According to PBEsol+D3, the (11-20) surface of CdZn2SSe2 (P3m1) (10.1 Å film) has an ionization potential of 5.7 eV.

At the LDA level, a (0001) slab of beta-tin nitride (film thickness 8.6 Å) shows an ionization potential of 6.0 eV. Experiment gives Sn3N4 (Fd-3m) an ionisation energy of 5.9 eV (film).

At the PBE level, a (100) slab of Al2BiLaO6 (I-42m, no. 121) (film thickness 8.1 Å) shows an ionization potential of 6.0 eV.

According to PBEsol, a (11-20) slab of ordered In0.5Ga0.5As0.5Sb0.5 (P3m1, no. 156) (film thickness 8.7 Å) has an ionization potential of 4.9 eV.

At the PBEsol level, a (11-20)-cut slab of Na2HCl (~7 Å thick ({110} of the parent cubic lattice), outermost Cl replaced by F) shows an ionization potential of 4.0 eV.

At the SCAN level, a 2D sheet of PtSnZr2S8 (C2/m, no. 12) (number of layers: 2) shows an ionization potential of 6.8 eV.

According to LDA, a (11-20) slab of ordered CdSe0.5Te0.5 (P3m1, no. 156) (film thickness 11.0 Å) has an ionization potential of 5.6 eV.

According to LDA, a (110) slab of zinc-blende aluminum antimonide (film thickness 19.8 Å) has an ionization potential of 5.0 eV. Measurements on it find an ionisation energy of 5.15 eV (single crystal, (110) face, photoelectric threshold).

According to HSE06@PBE, a (111)-cut slab of sodium sulfide (Na2S) (about 11 Å thick, with lithium in place of the outermost sodium) has an ionization potential of 5.9 eV.

At the PBE+D3(BJ) level, a (11-20) slab of CuPt-ordered InP0.5As0.5 (film thickness 8.5 Å) shows an ionization potential of 5.0 eV.

At the PBE0@PBE level, a 2D sheet of antimony oxybromide (SbOBr) shows an ionization potential of 7.7 eV.

At the PBE+D3(BJ) level, a 2D sheet of MoW2S5Se (Cm, no. 8) (thickness 1 layer) (remark: doubtful) shows an ionization potential of 5.8 eV.

At the r²SCAN+D3(BJ) level, a (110) slab of zinc-blende aluminum arsenide (film thickness 8.0 Å) shows an ionization potential of 5.6 eV. Measurements on AlAs (F-43m) find an ionisation energy of 6 eV.

According to PBE0@PBE, a (010) slab of SiGe2N4 (P2_1/m, no. 11) (film thickness 6.0 Å) has an ionization potential of 7.4 eV.

At the PBEsol level, a (010) slab of ordered In0.5Ga0.5P0.5As0.5 (Pm, no. 6) (film thickness 6.1 Å) shows an ionization potential of 5.2 eV.

At the PBEsol level, a sheet of TiGaCl6 (R3) (2 layers) shows an ionization potential of 5.6 eV.

According to HSE06@PBE, a (11-20) slab of ordered Mg0.5Zn0.5O (R-3m, no. 166) (film thickness 9.0 Å) has an ionization potential of 6.2 eV.

At the HSE06@PBE level, a (110) slab of ZB gallium arsenide (film thickness 12.2 Å) shows an ionization potential of 5.3 eV. When it is measured, the ionisation energy is 5.5 eV (zinc blende, single crystal, (110) face, cleaved in UHV).

At the HSE06@PBE level, a sheet of CdCl2 (R-3m) (2 layers) shows an ionization potential of 8.9 eV.

At the PBEsol level, the (10-10) surface of wurtzite InN (P63mc) (12.3 Å film) shows an ionization potential of 5.2 eV.

At the PBE level, a (010) slab of ordered Sn0.5Si0.5O2 (Cmmm, no. 65) (film thickness 6.4 Å) shows an ionization potential of 7.3 eV.

According to HSE06, a (11-20) slab of ordered Sc0.5In0.5N (R-3m, no. 166) (film thickness 14.8 Å) has an ionization potential of 4.6 eV.

According to LDA, a (010) slab of γ-yttrium disilicate (film thickness 16.2 Å) has an ionization potential of 6.7 eV.

According to PBEsol, a (110) slab of zinc-blende gallium nitride (film thickness 7.9 Å) has an ionization potential of 5.8 eV. Experiment gives GaN (P63mc) an ionisation energy of 7.5 eV (p-type; sum of electron affinity and band gap).

According to PBE, a (100) slab of NaKSe (Pnma, no. 62) (film thickness 8.1 Å) has an ionization potential of 3.5 eV.

According to HSE06, the (110) surface of zinc-blende AlP (F-43m) (7.7 Å film) has an ionization potential of 6.3 eV.

At the r2SCAN level, a (010) slab of ordered PbS0.8Te0.2 (C2/m, no. 12) (film thickness 6.5 Å) shows an ionization potential of 4.6 eV.

According to PBE, a Ga_Cr center in a sheet of GeCrTe3 (on 1 of 6 sublattice sites) has an ionization potential of 5.0 eV.

According to PBE, a (010) slab of ordered Ge0.5Si0.5O2 (P2_12_12, no. 18) (film thickness 7.0 Å) has an ionization potential of 7.2 eV.

According to PBE+D3(BJ), a sheet of SnO2 has an ionization potential of 8.7 eV.

According to PBEsol, a (11-20) slab of Hg2CdS3 (P3m1, no. 156) (film thickness 4.2 Å) has an ionization potential of 5.6 eV.

According to PBE, the (010) surface of Bi2Sb2Se3Te3 (Cm) (4.2 Å film) has an ionization potential of 5.1 eV.